DFT results

Calculations on K2B4O7 (P-1) with PBE yield an atomic volume of 12 Å³/atom. When K2B4O7 (P-1) is measured, the volume is 11.92 Å³/atom (diffraction). Calculations on the copper iron sulfide CuFeS2 (I-42d) with revTPSS (remark: in its own antiferromagnetic order) yield a magnetic moment of 0.0 μB/atom. With rVV10, we obtain for the silver telluride AgTe (Pnma) (remark: it relaxed far from the starting structure) a formation energy of 0.0 eV atom⁻¹. Calculations on B3 Ca4 O10 Pr1 (Cm) with PBE+D3 yield an atomic volume of 13 Å³/atom. Experiment gives B3 Ca4 O10 Pr1 (Cm) a volume of 13.05 Å³/atom (296 K, diffraction). With PBE+D3, Reuss's bound, as under hydrostatic pressure, we obtain for triclinic CuWO4 an incompressibility of 71 GPa. Experiment gives it a bulk modulus of 139 GPa (triclinic cuproscheelite, high-pressure powder x-ray diffraction). With BLYP, we obtain for Li1 N1 O3 (R-3c) a theoretical lowest direct bandgap of 3.38 eV. Calculations on In2BP3O12 (P63/m) with B3LYP yield a formation energy of -2.3 eV atom⁻¹. With vdW-DF3-opt2, we obtain for orthorhombic YF3 an atomic volume of 12 Å³/atom. As measured, it has a volume of 11.95 Å³/atom (diffraction). With optB88-vdW, we obtain for Mg7Si4O14(OH)2 (C2) (remark: in the model cell's axes, which needn't be the real crystal's) a second-order elastic constant C11 of 252 GPa, a second-order elastic constant C12 of 64.2 GPa, a second-order elastic constant C13 of 85.1 GPa, a second-order elastic constant C33 of 275 GPa, a second-order elastic constant C44 of 87.3 GPa and a second-order elastic constant C66 of 82.8 GPa. Calculations on spinel ZnGa2O4 (Fd-3m) with revTPSS yield an incompressibility of 184 GPa. In the lab, ZnGa2O4 (Fd-3m) shows a bulk modulus of 233 GPa (spinel). With r²SCAN0, we obtain for Nb2CAs MAX phase an incompressibility of 236 GPa. When Nb2CAs (P63/mmc) is measured, the bulk modulus is 224 GPa (295 K, synchrotron X-ray diffraction in a diamond anvil cell to 41 GPa). With RPBE, we obtain for mullite-type BiMn2O5 (remark: of the electrons alone, at long wavelengths) an index of refraction of 3.00 and a birefringence δ of 0.237. Calculations on TaMn2 Laves phase with AM05 yield a magnetic moment of 0.0 μB/atom. With PBE0, we obtain for the iridium sulfide Ir2S3 (Pbcn) a formation energy of -0.6 eV atom⁻¹. As measured, it has a formation enthalpy of -58.4 kcal/mol (298 K). Calculations on the Sc-Rh compound ScRh3 (Pm-3m) with vdW-DF2 yield a unit cell dimension a of 4.030 angstrom. Experimentally, it has a = 3.903 Å (polycrystal). Calculations on the nickel tungsten oxide NiWO4 (P2/c) with PBE yield a formation energy of -1.7 eV atom⁻¹. As measured, it has a formation enthalpy of -1128.8 kJ/mol (monoclinic, 298 K). Calculations on RTA (RbTiO(AsO4)) with revPBE yield an εs of 19. Calculations on rock-salt RbI (using the r2SCAN-rVV10 relaxed structure) with HSE06 with spin-orbit coupling yield a theoretical bandgap energy of 4.6 eV. When it is measured, the band gap is 6.1 eV (rocksalt). With PBEsol, we obtain for the sodium indium telluride NaInTe2 (I4/mcm) a unit cell dimension a of 8.219 angstrom and a c-axis length of 7.145 angstrom. Experimentally, NaInTe2 (I4/mcm) has a = 8.33, c = 7.27 Å. Calculations on the lithium zirconium fluoride Li2ZrF6 (P-31m) with r²SCAN+D3 yield a unit cell dimension a of 4.924 angstrom and a c-axis length of 4.626 angstrom. In the lab, it shows a = 4.973, c = 4.658 Å (hexagonal). Calculations on α-BiB3O6 (C2) with vdW-DF-cx yield an atomic volume of 11 Å³/atom. Experimentally, it has a volume of 11.13 Å³/atom (diffraction). With r²SCAN+rVV10, we obtain for zero-dimensional perovskite Cs4PbBr6 (remark: without LO-TO splitting) a highest Γ-point phonon frequency of 126 cm⁻¹. Experimentally, Cs4PbBr6 (R-3c) has a highest zone-centre phonon of 126 cm⁻¹ (film, Raman spectroscopy). Calculations on the lead iron oxide PbFe12O19 (P6_3/mmc) with LDA yield a formation energy of -1.5 eV atom⁻¹. With optB88-vdW, we obtain for α-MoO3 a unit cell dimension a of 14.149 angstrom, a unit-cell edge length b of 3.706 angstrom and a c-axis length of 3.918 angstrom. Experimentally, it has a = 13.864, b = 3.698, c = 3.958 Å (powder X-ray diffraction, on the paper's own axes). With optB86b-vdW, we obtain for the Fe-Mn-Ga compound Fe2MnGa (Fm-3m) a unit cell dimension a of 5.645 angstrom. Calculations on F2 S3 Sn1 Sr2 (Pnma) with SCAN yield a formation energy of -2.4 eV atom⁻¹. With vdW-DF-cx, we obtain for half-Heusler HfNiSn (F-43m) a formation energy of -0.7 eV atom⁻¹. With PBEsol, we obtain for CeRu4Sb12 (Im-3) a spin magnetic moment μS on the cerium atom of 0.39 μB. Calculations on rock-salt InTe with HSEsol (remark: the same as without the splitting, since it is a metal in HSEsol) yield a highest Γ-point phonon frequency including LO-TO splitting of 85.9 cm⁻¹. With CAM-B3LYP, we obtain for Ag2MoO4 (Fd-3m) (on the r2SCAN structure) a theoretical bandgap energy of 6.8 eV. In the lab, it shows an optical gap of 3.38 eV (the highest of five samples, the lowest being 3.30 eV, at an unstated temperature, by diffuse reflectance, on a powder). Calculations on the molybdenum nitride Mo2N (I4_1/amd) with revPBE yield a formation energy of -0.2 eV atom⁻¹. When Mo2N (I41/amd) is measured, the formation enthalpy is -81.9 kJ/mol (at 298 K, by combustion calorimetry). With vdW-DF-cx, we obtain for HoIr2 (Fd-3m) a formation energy of -0.8 eV atom⁻¹.